Simulation summary

monoclinic Sn5TeS4 [C2/m, no. 12] | r2SCAN+rVV10 | N(E_F) 0.003 per eV per atom
C22H32N2NiO10 [P1] | r2SCAN+rVV10 | mean Bader effective charge Q_B of N -1.08 e | mean Bader effective charge Q_B of H 0.20 e | mean Bader effective charge Q_B of Ni 1.27 e | mean Bader effective charge Q_B of C 0.31 e | mean Bader effective charge Q_B of O -1.24 e
orthorhombic La4SrN5 [Immm, no. 71] | r²SCAN | average QTAIM atomic volume of Sr 17.7 Å^3 | average QTAIM atomic volume of La 20.0 Å^3 | average QTAIM atomic volume of N 17.6 Å^3
tetragonal CuBi2O4 [P4/ncc, no. 130] | r²SCAN | G 27.9 GPa | elastic modulus (E) 72.7 GPa | Poisson's ratio σ 0.30 | mass density 8.58 g/cm3 | inverse volume compressibility 61.4 GPa | universal anisotropic index 1.4; vs observed: density 8.5 g/cm³ (kusachiite)
LiZnPSe4 [I-4] | r2SCAN+rVV10 | n-type DOS effective mass 0.99 m_e | CB effective density of states at room temperature 2.5e+19 cm⁻³ | energy separation between the two lowest conduction bands 1.47 eV | m_h* 0.89 m_e | density-of-states mass m_d* for holes 1.3 m_e | 300 K effective density of valence-band states N_V 3.9e+19 cm⁻³
monoclinic BiSe2 [C2/m, no. 12] | r2SCAN+rVV10 | stiffness coefficient c46 7.0 GPa
hexagonal Mn4YB [P6/mmm, no. 191] | r²SCAN | σ_abs/V for a small spherical nanoparticle in water at λ = 400–700 nm 16 μm²/μm³ | σ_abs/V for a small spherical nanoparticle in water at λ = 700–1350 nm 5.6 μm²/μm³
monoclinic CuBa2F6 [C2/m, no. 12] | r²SCAN | VB1–VB2 splitting in the spin channel of the VBM 0.68 eV
monoclinic GaCuPd [C2/m, no. 12] | r²SCAN | orbital-resolved DOS at E_F for Pd 4d (eV⁻¹ per Pd atom) 0.23 | orbital-resolved DOS at E_F for Cu 3d (eV⁻¹ per Cu atom) 0.11 | orbital-resolved DOS at E_F for Ga 4s (eV⁻¹ per Ga atom) 0.070 | orbital-resolved DOS at E_F for Ga 4p (eV⁻¹ per Ga atom) 0.38
tetragonal CuCa2LiN2 [P4_2/mnm, no. 136] | r²SCAN | energy above the hull (EAH) 0.0 meV atom⁻¹ | cohesive energy 3.96 eV per atom | mass density 3.25 g/cm3
trigonal RhLa2Ge6 [P-3m1, no. 164] | r²SCAN | La-site V_zz 1.05 ×10²¹ V/m² | EFG asymmetry parameter η at the La site 0.00 | magnitude of C_Q(La) 5.25 MHz | highest pure quadrupole resonance frequency of lanthanum 1.12 MHz | Rh-site V_zz -2.71 ×10²¹ V/m² | EFG asymmetry parameter η at the Rh site 0.00
orthorhombic AgLaOS [Pcca, no. 54] | r²SCAN | V/N 19.3 Å³ per atom; vs observed: AgLaOS (P4/nmm): volume 18.74 Å³/atom (diffraction)